Calculated properties

r2SCAN run on RbKLiRhH6 in P3m1 finished: lowest zone-center optical phonon frequency (negative if imaginary) = 65.10 cm^-1, mean electronic dielectric constant ε_∞ = 2.948, isotropically averaged refractive index n(λ → ∞) = 1.717
r2SCAN run on CuAu2In4 in R-3m finished: lowest zone-center optical phonon frequency (negative if imaginary) = 49.05 cm^-1
MACE-MPA-0 (machine-learned potential) run on La3Y3Zn3AlSn2 in Imm2 finished: lowest zone-center optical phonon frequency (negative if imaginary) = 39.82 cm^-1
r²SCAN+D3(BJ) run on t-selenium, [0001] axis strained uniaxially by +2% finished: lowest zone-center optical phonon frequency (negative if imaginary) = 107.2 cm^-1, orientation-averaged phonon thermal conductivity at 300 K = 2.500 W/m·K, lattice thermal conductivity perpendicular to the c axis at 300 K = 1.009 W/m·K, κ_L,c(300 K) = 5.482 W/m·K, average lattice thermal conductivity of the isotopically pure crystal at 300 K = 2.551 W/m·K; vs experiment: unstrained Se (P3121): thermal conductivity = 2 W/(m K) (298 K), thermal conductivity = 1.3 W/(m K) (in the basal plane, 300 K, compiled reference value); unstrained Se (gray (trigonal), P3121): thermal conductivity = 4.52 W/(m K) (along c, 298 K)